{"compound": "orthorhombic CrVO4", "space_group": "Cmcm", "method": "r2SCAN+U", "compression modulus [GPa]": 109, "expt.": "bulk modulus = 63 GPa (orthorhombic CrVO4-type (phase III), 300 K, high-pressure powder XRD)"}
{"compound": "TaNi15Si24", "space_group": "P3m1", "method": "r²SCAN", "total magnetic moment per atom [μB/atom]": 0.00}
{"compound": "Bi2GeTe4", "space_group": "R-3m", "method": "r²SCAN", "total magnetic moment per atom [μB/atom]": 0.00}
{"compound": "Y2Ni4GaGe3", "space_group": "P4mm", "method": "r2SCAN+rVV10", "calculated band gap Eg [eV]": 0.00}
{"compound": "Ti5Sn4", "space_group": "P6_3/mcm", "method": "r²SCAN", "remark": "the magnetic order is undecided", "max. atomic moment [μB]": 0.50, "Js [T]": 0.06, "absolute spin polarisation at the Fermi level [%]": 15, "magnetic energy difference ΔE = E_other − EFM (lowest-energy other order) [meV per magnetic atom]": 0.0}
{"compound": "Tl3NbSe4", "space_group": "I-43m", "method": "r2SCAN+rVV10", "E_form [eV/atom]": -0.68}
{"compound": "ScTiNi2Sn2", "space_group": "R3m", "method": "r2SCAN+rVV10", "volume per atom [Å3/atom]": 18.0}
{"compound": "cubic silver(I) molybdate", "system": "(100) facet", "method": "HSE06, as a correction to r2SCAN+rVV10", "HSE06 ionisation potential (IP) [eV]": 6.97, "HSE06 electron affinity [eV]": 3.39}
{"compound": "La2Ni4Sn3Ge", "space_group": "P-4m2", "method": "r²SCAN", "theoretical density [g/cm3]": 7.98, "decomposition energy (negative if stable) [meV/atom]": 32, "E_coh [eV/atom]": 4.57, "DOS at EF [per eV per atom]": 0.65}
{"compound": "Ni5Cu2Sb", "space_group": "I4/mmm", "method": "r²SCAN", "total magnetic moment per atom [μB/atom]": 0.00}
{"compound": "LaAu11Ga", "space_group": "C2/m", "method": "r²SCAN", "E_form [eV/atom]": -0.28}
{"compound": "SrTiSi3O9", "space_group": "P-6c2", "system": "(11-20) facet", "method": "r²SCAN", "surface energy γ [J m-2]": 1.55}
{"compound": "BaErAgSe3", "space_group": "Cmcm", "method": "r2SCAN+rVV10", "remark": "4f moments left out", "total magnetic moment per atom [μB/atom]": 0.00}
{"compound": "Sr16Mn7HfMo8O48", "space_group": "P-1", "method": "r2SCAN+U", "calculated band gap Eg [eV]": 0.51}
{"compound": "NiO2", "space_group": "Pa-3", "method": "r²SCAN", "volume per atom [Å3/atom]": 8.9}
{"compound": "3C-SiC", "space_group": "F-43m", "method": "r2SCAN+rVV10", "shear modulus [GPa]": 203, "tensile modulus [GPa]": 470, "expt.": "shear modulus = 192 GPa (zinc blende (3C, beta), quoted earlier experiment), Young's modulus = 414 GPa (polycrystal, chemically vapor deposited, fully dense)"}
{"compound": "La18Ni12O41", "space_group": "Cm", "method": "r²SCAN", "E_form [eV/atom]": -2.78}
{"compound": "Sc2SeS2", "space_group": "Fddd", "method": "r²SCAN", "theoretical density [g/cm3]": 3.46, "decomposition energy (negative if stable) [meV/atom]": 1, "E_coh [eV/atom]": 5.42}
{"compound": "Cs2NiSb2", "space_group": "Cmcm", "method": "r²SCAN", "theoretical density [g/cm3]": 4.97, "decomposition energy (negative if stable) [meV/atom]": 28, "E_coh [eV/atom]": 2.68}
{"compound": "UPtGe", "space_group": "Pnma", "method": "r²SCAN", "compression modulus [GPa]": 120}
{"compound": "Co4Pt", "space_group": "I4/m", "system": "(121) facet", "method": "RPBE", "RPBE adsorption energy of H [eV]": -0.38, "OH adsorption energy (RPBE) [eV]": -0.11, "DFT-RPBE adsorption energy of atomic hydrogen minus that of OH [eV]": -0.27}
{"compound": "Nb7B4C4", "space_group": "Immm", "system": "(001) facet", "method": "the study of adsorption in BEEF-vdW (on RPBE's structures)", "BEEF-vdW ensemble uncertainty in the H adsorption energy [eV]": 0.21, "standard deviation σ_BEEF of the binding energy of adsorbed OH [eV]": 0.27, "standard deviation of E_ads(H) − E_ads(OH) over the BEEF-vdW ensemble [eV]": 0.11}
{"compound": "LaScSi", "space_group": "I4/mmm", "method": "GGA-PBEsol", "theoretical density [g/cm3]": 4.82, "decomposition energy (negative if stable) [meV/atom]": 27, "DOS at EF [per eV per atom]": 1.30}
{"compound": "BaGdCl5", "space_group": "C2/c", "method": "r²SCAN", "volume per atom [Å3/atom]": 26.2}
{"compound": "K3NbTe4", "space_group": "Pnma", "method": "HSE06", "calculated band gap Eg [eV]": 1.75}
{"compound": "Sr16AgCo7Te8O48", "space_group": "P-1", "method": "r2SCAN+U", "E_form [eV/atom]": -2.20}
{"compound": "Bi8NiAl7(BO3)16", "space_group": "C2", "method": "r²SCAN", "theoretical density [g/cm3]": 4.41, "decomposition energy (negative if stable) [meV/atom]": 40, "E_coh [eV/atom]": 5.92}
{"compound": "Ni2BiS", "space_group": "P-6m2", "method": "r²SCAN", "remark": "the magnetic order is undecided", "total magnetic moment per atom [μB/atom]": 0.11}
{"compound": "AlB2-type TiB2", "space_group": "P6/mmm", "method": "GGA-PBEsol", "surface energy weighted by Wulff facet area fractions [J m-2]": 3.64, "flatness of the equilibrium crystal shape": 1.08, "equilibrium crystal shape (ECS) elongation": 1, "equilibrium morphology sphericity": 0.93, "energy of formation of a 5 nm nanocrystal [eV/atom]": -0.880}
{"compound": "Cu8Al7VO16", "space_group": "R-3m", "method": "B3LYP", "max. atomic moment [μB]": 1.54, "Js [T]": 0.00, "magnetic energy difference ΔE = E_other − EFM (lowest-energy other order) [meV per magnetic atom]": -2}
{"compound": "MgZn2Te3", "space_group": "Cc", "system": "interstitial N (N_{i})", "method": "r2SCAN+rVV10", "binding energy of a single interstitial N atom [eV]": -2.75, "excess volume of the cell with one added N atom over the pristine cell [Å^3]": 8.1, "net cell magnetic moment change ΔM for one added N atom [μB]": 1}
{"compound": "Sc3SbSe2", "space_group": "P-3m1", "method": "r2SCAN+rVV10", "formation energy E_f of the most favorable swap defect between two different elements [eV]": 6.99}